Computed values

Within DFT-r2SCAN, BaLaSi2 (Cmcm) is found to have a net moment of 0.00 μB/atom.
ThBC (P4_122) was studied in DFT-r2SCAN, where its bulk modulus equals 134 GPa.
Within DFT-r2SCAN, Cd3V2O8 (Pmc21) is found to have a density of 5.17 g/cm³, an energy above competing phases of 20 meV/atom and a cohesive energy of 4.71 eV/atom.
Within r²SCAN+U, MgMn8Si10O30 (P1) is found to have a shear modulus of 48 GPa and a Young's modulus of 125 GPa.
Within r²SCAN, averaged at 300 K, over all directions, Ag2InGaO4 (P-3m1) is found to have a mean hole mass of 1.89 mₑ.
YMoN2 (P2/c) was studied in DFT-r2SCAN, where its largest atomic moment equals 1.11 μB, its magnetisation equals 0.00 T and its lead of parallel spins over the best other order equals -132 meV per magnetic atom.
PtSnS (Pca2_1) was studied in DFT-r2SCAN, where its energy of formation equals -0.66 eV/atom.
MgVO3 (P-1) was studied in r²SCAN+U, where its energy of a vacancy of O in a face equals 3.75 eV.
The (1-11) surface of Ba8Sr7Bi8MgIn8O48 (P1) was studied in DFT-r2SCAN (remark: may be polar), where its surface energy equals 1.07 J/m2.
Within DFT-r2SCAN, Fe3Pt7 (P4/mmm) (elements: metals) is found to have an energy of the cheapest swap of two unlike atoms of 0.08 eV.
Within DFT-r2SCAN, Bi5Ir2O12 (C2/m) is found to have an elongation of the equilibrium shape of 1.12, a flatness of the equilibrium shape of 1.82, a share of the equilibrium shape on its main form of face of 39 %, a mean surface energy of the equilibrium shape of 0.45 J/m², a formation energy of a 5 nm particle of -1.065 eV per atom and a sphericity of the equilibrium shape of 0.85.
Within DFT-HSE06, PbSnO4 (Cmmm) is found to have a net moment of 0.00 μB/atom.
Within r²SCAN+rVV10, InSnBr3 (R3c) is found to have a density of 4.65 g/cm³, an energy above competing phases of 49 meV/atom and a cohesive energy of 2.87 eV/atom.
Within DFT-r2SCAN, YB2C2 (P4/mbm) is found to have a computed band gap of 0.00 eV. As measured, it has a band gap of 0 eV (a metal, no gap).
Cu7Zn4Ge (P1) was studied in DFT-r2SCAN, where its bulk modulus equals 136 GPa.
Y4CuTe (Pnma) was studied in r²SCAN+rVV10, where its volume equals 26.4 Å³/atom.
Within DFT-r2SCAN, the (11-26) surface of CuGeAsTe (R3m) is found to have a surface energy of 0.41 J/m2.
La2Pt4In3 (C2/m) was studied in DFT-r2SCAN, where its net moment equals 0.00 μB/atom.
The point defect H_i in SrHfO3 (Pnma) was studied in the study of a defect (r²SCAN, against HSE06's band edges), where its defect's formation energy in mid-gap, under the growth that favours it equals 1.23 eV.
Within r²SCAN+rVV10, Ba2P2S6 (P2_1/c) (anion: S) is found to have an energy of hydrolysis to H2S of -0.47 eV per H₂O.
CaLaMnNbO6 (Pc) was studied in DFT-HSE06, where its computed band gap equals 3.28 eV.
Within DFT-r2SCAN, In2Ti2O7 (C2/m) is found to have a computed least direct gap of 3.80 eV.
a (101)-oriented L10 FeNi surface was studied in RPBE, where its adsorption energy of O by RPBE equals -0.189 eV.
ZrNbC2 (R-3m) was studied in r²SCAN+rVV10, where its density equals 7.19 g/cm³, its energy above competing phases equals -10 meV/atom, its cohesive energy equals 7.92 eV/atom and its states at Fermi level equals 0.31 per eV per atom.